Simulation summary

| Compound | Symmetry | Case | Functional | Remark | Result | measured |
|---|---|---|---|---|---|---|
| Al3As2InSb2 | R3m | -0.75% (0001) biaxial strain | HSE06 | - | theoretical direct gap E_g,dir 0.365 eV; energy relative to the unstrained structure 1.281 meV atom⁻¹; mean in-plane stress σ_∥ (positive = tensile) -0.992 GPa | - |
| Ge4SSe2Te | Pm | +3% shear, axes [010] and [100] | TASK | - | theoretical direct gap E_g,dir 1.174 eV | - |
| Te7O6F30 | R-3 | - | HSE06 | - | theoretical direct gap E_g,dir 4.777 eV | - |
| MgCd2SSe2 | P3m1 | - | HSE06 | - | theoretical direct gap E_g,dir 1.776 eV | - |
| CCl2F2 (dichlorodifluoromethane) | Fdd2 | at p = 1 GPa | HSE06+D3 | - | theoretical direct gap E_g,dir 7.568 eV | - |
| HfS6Se2Zr3 | P3m1 | - | r²SCAN0 | - | theoretical direct gap E_g,dir 2.417 eV; median photon energy of the optical transitions 6.403 eV | - |
| NOTa | C2/m | +0.75% shear, axes [100] and [010] | HSE06 | doubtful: the k-points may have missed a band edge, or a crossing of bands | theoretical direct gap E_g,dir 3.599 eV | unstrained NOTa (C2/m): smallest direct gap 2.59 eV (powder, optical) |
| AlNaO4Si | I-4 | lattice parameters set to AgAlSiO4 values | HSE06 | - | theoretical direct gap E_g,dir 6.627 eV | - |
| InN3W | Pmc2_1 | +2% (001) biaxial strain | AK13 | - | theoretical direct gap E_g,dir 1.540 eV | - |
| C10H8ClP3 | P-1 | - | DSH | - | theoretical direct gap E_g,dir 3.830 eV | - |
| scheelite-type scandium vanadate | I4_1/a | +1% (001) biaxial strain | SCAN+rVV10 | - | theoretical direct gap E_g,dir 2.834 eV | unstrained ScVO4 (I41/amd): optical gap 3.49 eV (77 K, lowest band of the luminescence excitation spectrum) |
| CrSe4Te2W2 | P3m1 | - | evGW0@r²SCAN | - | theoretical direct gap E_g,dir 0.712 eV | - |
| TlAlPo2 | I4/mcm | +3% biaxial strain in the (001) plane | rSCAN | - | theoretical direct gap E_g,dir 0.469 eV | - |
| Au2AlInO4 | R-3m | on the lattice of Au2AlGaO4 | r²SCAN | - | theoretical direct gap E_g,dir 2.049 eV | - |
| Ga3SbSe4Te2 | Cm | - | evGW0@r²SCAN | - | theoretical direct gap E_g,dir 2.068 eV | - |
| AlAsSSe3 | P1 | +0.8% uniaxial strain along [010] | HISS | - | theoretical direct gap E_g,dir 2.636 eV; energy relative to the unstrained structure 0.111 meV atom⁻¹; stress along the uniaxial loading direction (positive for tension) 0.170 GPa | - |
| Ba2O5Pd3 | Cmmm | - | HSE06 | doubtful | theoretical direct gap E_g,dir 1.274 eV | - |
| Hg2Pb2SSe3 | Cm | - | PBEsol+U | doubtful: the gap is so narrow that the bands may be crossed or inverted | theoretical direct gap E_g,dir 0.746 eV | - |
| CdS (cadmium sulfide) | R-3m | - | GLLB-SC | - | theoretical direct gap E_g,dir 2.364 eV | CdS (greenockite, P63mc): band gap 2.4 eV |
| C4H7BrINTe2 | Cc | uniaxial strain ∥ [001]: -1% | LDA | - | theoretical direct gap E_g,dir 1.737 eV | - |
| Br6IRb | P-1 | - | RS-DDH | - | theoretical direct gap E_g,dir 3.432 eV | - |
| O4TiZr | C2/m | uniaxial strain ∥ [001]: -3% | HSE06 | - | theoretical direct gap E_g,dir 4.876 eV; median photon energy of the optical transitions 8.844 eV | unstrained O4TiZr (alloy, Pbcn): band gap 3.65 eV (diffuse reflectance at room temperature) |
| Y2NbVO8 | I-4m2 | - | PBEsol | - | theoretical direct gap E_g,dir 3.338 eV | - |
| Ga4Nb3O16Ta | C2 | uniaxial strain ∥ [001]: -3.6% | DD-r²SCANH | - | theoretical direct gap E_g,dir 5.469 eV | - |
| BeGa2Te4 | I-4 | - | HSE06 | - | theoretical direct gap E_g,dir 1.895 eV; hole effective mass (harmonic mean over directions) 0.272 m_e | - |
| Hg2S5Se2Zn5 | R3m | under biaxial strain of +1.6% in the (0001) plane, other dimensions fixed | HSE06 | - | theoretical direct gap E_g,dir 1.665 eV; energy relative to the unstrained structure 4.848 meV atom⁻¹; mean in-plane stress σ_∥ (positive = tensile) 2.245 GPa | - |
| Hg3S4Zn | R3m | - | HSE06 | - | theoretical direct gap E_g,dir 0.815 eV | - |
| MgTe (magnesium telluride) | P4_2/mnm | - | RS-DDH | - | theoretical direct gap E_g,dir 3.575 eV; median photon energy of the optical transitions 6.178 eV | MgTe (F-43m): band gap 3.5 eV (quoted in the Experimental column of Table 1) |
| chalcopyrite AgGaS2 | I-42d | +2.4% biaxial strain in the (100) plane | r²SCAN0 | - | theoretical direct gap E_g,dir 3.130 eV; median photon energy of the optical transitions 7.954 eV | unstrained AgGaS2 (chalcopyrite, I-42d): band gap 2.76 eV |
| LiNbO3-type ZnSnO3 | R3c | +1.5% biaxial strain in the (11-20) plane | HSE06 | - | theoretical direct gap E_g,dir 2.946 eV; hole effective mass (harmonic mean over directions) 2.180 m_e; energy relative to the unstrained structure 4.573 meV atom⁻¹; mean in-plane stress σ_∥ (positive = tensile) 4.491 GPa | unstrained ZnSnO3 (R3c): band gap 3.4 eV |
| C6H6S6 | P2_1/c | - | HSE06+D3(BJ) | - | theoretical direct gap E_g,dir 3.358 eV; hole effective mass (harmonic mean over directions) 3.561 m_e | - |
| O5SnW | C2 | +3% strain along [010], no Poisson relaxation | evGW@r²SCAN | - | theoretical direct gap E_g,dir 4.695 eV | - |